| compound | space group | case | method | remark | result | experiment |
|---|---|---|---|---|---|---|
| Zr2O3S | Pmm2 | +1% biaxial strain in the (001) plane | DFT (PBE) | - | a-axis lattice constant 3.996 Å; length of lattice vector b 7.318 Å; c 7.002 Å; density ρ 4.258 g cm⁻³; mean nearest-neighbour distance 2.109 Å; shortest S nearest-neighbour distance 2.582 Å | - |
| TaNb3O8 | Cmmm | - | DFT (PBE) | doubtful: it includes the strain energy of another functional's geometry | heat of formation -2.56 eV/atom | - |
| ZrPtSi | P4_222 | uniaxially strained by -0.5% along [100] | PET-OMAD-S (machine-learned potential) | - | average volume per atom 18.9 A^3/atom | unstrained ZrPtSi (Pnma): volume 16.17 Å³/atom (295 K, diffraction) |
| TaN | P6_3/mmc | - | DFT (PBEsol) | without LO-TO splitting | highest phonon wavenumber at q = 0 (without LO–TO splitting) 674 1/cm | - |
| GeSi5C5Sn | Cm | - | MACE-MPA-0 (machine-learned potential) | - | average volume per atom 13.0 A^3/atom | - |
| Ba2SbTaO6 | R-3 | - | DFT (PBEsol) | without LO-TO splitting | highest phonon wavenumber at q = 0 (without LO–TO splitting) 754 1/cm | - |
| Sc4InGaN6 | C2/m | - | PET-OMat-S+D3(BJ) (machine-learned potential) | - | average volume per atom 11.2 A^3/atom | - |
| CaCdSi2O6 | C2/c | - | DFT (PBEsol) | - | shear sound speed (polycrystalline) 3.074 km s⁻¹; Debye temperature from elastic constants 445.7 K | - |
| LiCuAsCl | Pmmn | on the lattice of LiAgAsCl | DFT (PBEsol) | - | mean nearest-neighbour distance 2.435 Å; mean distance d_avg of the 7 nearest atoms from the Cu site 2.672 Å | - |
| Li2TaNbO6 | R3 | -0.75% biaxial strain in the (0001) plane | DFT (PBE) | - | strain component in the direction normal to (0001) 0.443 % | - |
| Mg4ZnO5 | I4/m | -1% biaxial strain parallel to (001) | DFT (PBEsol) | - | E_strain 2.099 meV atom⁻¹; avg. in-plane stress (+ = tension) -3.386 GPa | - |
| PbVCSn | P3m1 | - | PET-OMat-S (machine-learned potential) | without LO-TO splitting | highest phonon wavenumber at q = 0 (without LO–TO splitting) 532 1/cm | - |
| GaAlSb2 | P-4m2 | - | PW91 | - | heat of formation -0.19 eV/atom | - |
| VB2C2 | Pbam | - | DFT (PBE) | - | maximum local spin moment 0.000 Bohr magnetons | - |
| alpha-TiNBr | Pmmn | -1.5% biaxial strain in the (001) plane | DFT-LDA | doubtful | CBM effective mass 0.25 m_e | - |
| VNbS4 | Cmmm | +2% biaxial strain parallel to (001) | DFT (PBE) | - | D(E) averaged from about 0.2 eV below to about 0.2 eV above EF 0.691 states/eV per atom; spin polarization near EF 27.53 %; maximum local spin moment 0.953 Bohr magnetons; E_strain 8.537 meV atom⁻¹; avg. in-plane stress (+ = tension) 3.587 GPa | - |
| In2BSbAs2 | Imm2 | - | DFT (PBEsol) | - | average volume per atom 24.3 A^3/atom | - |
| MgZnS2 | Cm | - | DFT (r2SCAN) | - | density ρ 3.030 g cm⁻³; mean nearest-neighbour distance 2.364 Å; a-axis lattice constant 6.781 Å; length of lattice vector b 11.74 Å; c 6.350 Å; interaxial angle β in the conventional cell 90.01 degrees | - |
| Mg5ZnO6 | Cmmm | pressure: 4 GPa | WC | - | calculated direct band gap 4.026 eV | - |
| NaBaInP2 | P-4m2 | - | DFT (PBEsol) | - | heat of formation -0.17 eV/atom | - |
| SnGe2 | P-6m2 | - | DFT (PBE) | - | average volume per atom 27.9 A^3/atom | - |
| Mn3Ni9Ga4 | P4/mmm | - | DFT (PBE) | - | average volume per atom 12.1 A^3/atom | - |
| GaNi2Al | Fm-3m | - | vdW-DF-cx | - | elastic tensor component C44 112.7 GPa; Poisson's ratio from the Hill-averaged bulk and shear moduli 0.342 | - |
| SrPbSn2O6 | P4/mmm | - | optB88-vdW | - | average volume per atom 14.2 A^3/atom | - |